Calculated properties

PBE predicts that AlGaIn₃Sb₅ [No. 8] (+1% uniaxial strain along [100]) has a unit-cell parameter a of 15.33 Å, a cell parameter along the b axis of 4.565 Å, a lattice parameter c of 11.21 Å, a calculated density of 5.126 g/cc, an average nearest-neighbor distance of 2.755 Å and a minimum distance from Ga to its nearest neighbors of 2.712 Å.

r²SCAN predicts that Zr₂SrBaO₆ [No. 123] (at 4.5 GPa) has a unit-cell parameter a of 5.860 Å, a lattice parameter c of 4.141 Å, a calculated density of 5.879 g/cc, an average nearest-neighbor distance of 2.241 Å, a minimum distance from Ba to its nearest neighbors of 2.930 Å and a longest Ba bond length in the first coordination shell of 2.947 Å.

PBEsol gives Rh₄ZnMgO₈ [No. 216] a unit-cell parameter a of 8.545 Å, a calculated density of 6.700 g/cc and an average nearest-neighbor distance of 2.016 Å.

PBE predicts that NiCoSi₄ [No. 123] has a unit-cell parameter a of 3.812 Å, a lattice parameter c of 5.367 Å, a calculated density of 4.895 g/cc, an average nearest-neighbor distance of 2.322 Å, a minimum distance from Ni to its nearest neighbors of 2.344 Å and a longest Ni bond length in the first coordination shell of 2.344 Å.

PBEsol predicts that 2H-CoAgO₂ [No. 194] (+2.25% biaxial strain in the (0001) plane) has a unit-cell parameter a of 2.907 Å, a lattice parameter c of 12.07 Å, a calculated density of 7.474 g/cc, an average nearest-neighbor distance of 1.960 Å, a minimum distance from Co to its nearest neighbors of 1.913 Å and a longest Co bond length in the first coordination shell of 1.913 Å.

PBEsol gives RhGe [No. 62] a unit-cell parameter a of 5.655 Å, a cell parameter along the b axis of 3.265 Å, a lattice parameter c of 6.425 Å, a calculated density of 9.828 g/cc and an average nearest-neighbor distance of 2.461 Å. As measured, it has a = 5.7, b = 3.25, c = 6.48 Å (diffraction, on the paper's own axes) and a density of 9.7 g/cm³ (calculated from X-ray cell).

PBE+D3(BJ) gives WMoS2Se2 [P3m1] (+2.4% biaxial strain in the (0001) plane) a unit-cell parameter a of 3.291 Å, a lattice parameter c of 12.34 Å, a calculated density of 7.198 g/cc, an average nearest-neighbor distance of 2.465 Å, a minimum distance from S to its nearest neighbors of 2.424 Å and a longest S bond length in the first coordination shell of 2.430 Å.

PBEsol gives hexagonal GaP (+1% uniaxial strain along [1-100]) a unit-cell parameter a of 3.857 Å, a lattice parameter c of 6.307 Å, a calculated density of 4.144 g/cc, an average nearest-neighbor distance of 2.354 Å, a minimum distance from Ga to its nearest neighbors of 2.354 Å and a longest Ga bond length in the first coordination shell of 2.362 Å. As measured, GaP (P63mc) has a = 3.839, c = 6.34 Å (nanostructure, powder X-ray diffraction). As measured, unstrained GaP (cubic -43m, F-43m) has a density of 4130 kg/m³.

PBE+D3(BJ) predicts that NbW3S4Se4 [Pm] has a unit-cell parameter a of 5.637 Å, a cell parameter along the b axis of 3.253 Å, a lattice parameter c of 12.34 Å, a calculated density of 7.990 g/cc, an average nearest-neighbor distance of 2.454 Å and a lattice parameter β (conventional cell) of 90.03 degrees.

PBE gives Ru3NiCuAl3 [Amm2] (+0.5% biaxial strain in the (001) plane) a unit-cell parameter a of 3.030 Å, a cell parameter along the b axis of 8.403 Å, a lattice parameter c of 8.279 Å, a calculated density of 7.977 g/cc, an average nearest-neighbor distance of 2.554 Å and a minimum distance from Ru to its nearest neighbors of 2.565 Å.

PBEsol gives In5GaAs2P4 [P1] (-2% uniaxial strain along [010]) a unit-cell parameter a of 6.822 Å, a cell parameter along the b axis of 7.030 Å, a lattice parameter c of 7.181 Å, a calculated density of 5.069 g/cc, an average nearest-neighbor distance of 2.472 Å and a minimum distance from P to its nearest neighbors of 2.355 Å.

PBE predicts that Ta2O5 [Cmmm] (-1.5% uniaxial strain along [100]) has a unit-cell parameter a of 3.813 Å, a cell parameter along the b axis of 13.26 Å, a lattice parameter c of 3.893 Å, a calculated density of 7.456 g/cc, an average nearest-neighbor distance of 1.944 Å and a minimum distance from Ta to its nearest neighbors of 1.915 Å. Experimentally, unstrained Ta2O5 (orthorhombic) has a density of 8 g/cm³.

PBE+D3(BJ) gives Ga₂S₂Se [No. 164] (at 2 GPa) a unit-cell parameter a of 3.651 Å, a lattice parameter c of 9.366 Å, a calculated density of 4.339 g/cc, an average nearest-neighbor distance of 2.319 Å and a ΔV/V0 of -4.590 %.

PBE predicts that cubic MoZnSr₂O₆ has a unit-cell parameter a of 8.018 Å, a calculated density of 5.574 g/cc, an average nearest-neighbor distance of 2.122 Å, a minimum distance from O to its nearest neighbors of 1.923 Å and a longest O bond length in the first coordination shell of 2.086 Å.

PBEsol predicts that Fe7Co [Im-3m] has a unit-cell parameter a of 5.592 Å, a calculated density of 8.544 g/cc, an average nearest-neighbor distance of 2.421 Å, a minimum distance from Co to its nearest neighbors of 2.421 Å and a longest Co bond length in the first coordination shell of 2.421 Å.

PBEsol gives NaInO [No. 123] a unit-cell parameter a of 3.346 Å, a lattice parameter c of 4.445 Å, a calculated density of 5.131 g/cc, an average nearest-neighbor distance of 2.270 Å, a minimum distance from Na to its nearest neighbors of 2.366 Å and a longest Na bond length in the first coordination shell of 2.366 Å.

PBEsol predicts that PNbS4 [I-4] (-2% biaxial strain in the (001) plane) has a unit-cell parameter a of 5.476 Å, a lattice parameter c of 9.657 Å, a calculated density of 2.891 g/cc, an average nearest-neighbor distance of 2.166 Å, a minimum distance from P to its nearest neighbors of 2.137 Å and a longest P bond length in the first coordination shell of 2.137 Å.

PBEsol predicts that Na5InS4 [P21/m] (+1.5% biaxial strain in the (010) plane) has a unit-cell parameter a of 6.801 Å, a cell parameter along the b axis of 8.643 Å, a lattice parameter c of 7.924 Å, a calculated density of 2.553 g/cc, an average nearest-neighbor distance of 2.623 Å and a minimum distance from In to its nearest neighbors of 2.472 Å.

PBEsol gives Ni a unit-cell parameter a of 3.464 Å, a calculated density of 9.377 g/cc, an average nearest-neighbor distance of 2.450 Å, a minimum distance from Ni to its nearest neighbors of 2.450 Å and a longest Ni bond length in the first coordination shell of 2.450 Å. In the lab, it shows a = 3.52 Å (cubic, 300 K) and a density of 8.9 g/cm³ (fcc, 298 K).

r²SCAN gives Ag2CuSn [Pmn21] (-1% biaxial strain in the (001) plane) a unit-cell parameter a of 4.596 Å, a cell parameter along the b axis of 4.958 Å, a lattice parameter c of 6.030 Å, a calculated density of 9.620 g/cc, an average nearest-neighbor distance of 2.814 Å and a minimum distance from Ag to its nearest neighbors of 2.807 Å.

PBE predicts that InSc₂N₃ [No. 164] (+2.4% biaxial strain in the (0001) plane) has a unit-cell parameter a of 3.325 Å, a lattice parameter c of 7.756 Å, a calculated density of 5.519 g/cc, an average nearest-neighbor distance of 2.295 Å, a minimum distance from N to its nearest neighbors of 2.276 Å and a longest N bond length in the first coordination shell of 2.358 Å.

PBEsol gives InGaAl2N4 [Pm] (+2.25% biaxial strain in the (010) plane) a unit-cell parameter a of 5.371 Å, a cell parameter along the b axis of 3.175 Å, a lattice parameter c of 5.742 Å, a calculated density of 4.995 g/cc, an average nearest-neighbor distance of 1.948 Å and a minimum distance from N to its nearest neighbors of 1.888 Å.

PBEsol gives W₃Ti₂CN₄ [No. 156] (-0.5% biaxial strain in the (0001) plane) a unit-cell parameter a of 2.854 Å, a lattice parameter c of 13.91 Å, a calculated density of 12.10 g/cc, an average nearest-neighbor distance of 2.134 Å, a minimum distance from Ti to its nearest neighbors of 2.112 Å and a longest Ti bond length in the first coordination shell of 2.199 Å.

PBEsol predicts that Nb₂Ti₂ZrHfN₆ [No. 156] (-2.4% biaxial strain in the (0001) plane) has a unit-cell parameter a of 3.015 Å, a lattice parameter c of 31.04 Å, a calculated density of 8.632 g/cc, an average nearest-neighbor distance of 2.148 Å, a minimum distance from Ti to its nearest neighbors of 2.089 Å and a longest Ti bond length in the first coordination shell of 2.138 Å.